First-principles data

| formula | space group | theory | V/N [A^3/atom] | measured |
|---|---|---|---|---|
| CuNiMn4Se8 | F-43m | r2SCAN | 20.2 | - |
| TiCuAl2 | P4/mmm | r2SCAN | 14.4 | - |
| RbAgTeCl6 | P312 | r2SCAN+rVV10 | 31.7 | - |
| Ca2Ni3Cu4 | Fmmm | r2SCAN | 14.6 | - |
| AgMo3O4(PO4)3 | P-1 | r2SCAN+U | 13.2 | volume = 13.05 Å³/atom (diffraction) |
| WPdPt2 | P4/mmm | r2SCAN | 15.2 | - |
| EuNi9Si2 | I41/amd | r2SCAN | 12.1 | - |
| Ba2Pd6InAs | R-3m | r2SCAN | 23.2 | - |